Simulation summary

- gallium arsenide [R-3m], lattice fixed to that of GaP: PBEsol incompressibility 114 GPa [measured: unstrained GaAs (F-43m): bulk modulus 75.3 GPa (293 K)]
- rock-salt indium nitride: LDA incompressibility 185 GPa [measured: bulk modulus 170 GPa]
- AuAg2Cu2In7 [P2]: PET-OMAD-S (machine-learned potential) incompressibility 71 GPa
- In₂GaN₃ [I-4m2]: PET-MAD-S 1.6 (machine-learned potential) incompressibility 152 GPa
- ZrTiCr₂N₄ [P2/m]: MACE-MPA-0 (machine-learned potential) incompressibility 222 GPa
- GaAl5N5P [P3m1]: PET-OMAD-S (machine-learned potential) incompressibility 162 GPa
- antifluorite magnesium germanide: LDA incompressibility 56 GPa [measured: bulk modulus 54.6 GPa (Voigt average from measured stiffnesses)]
- Cu₂NiSn [Amm2]: PET-OMat-S (machine-learned potential) incompressibility 126 GPa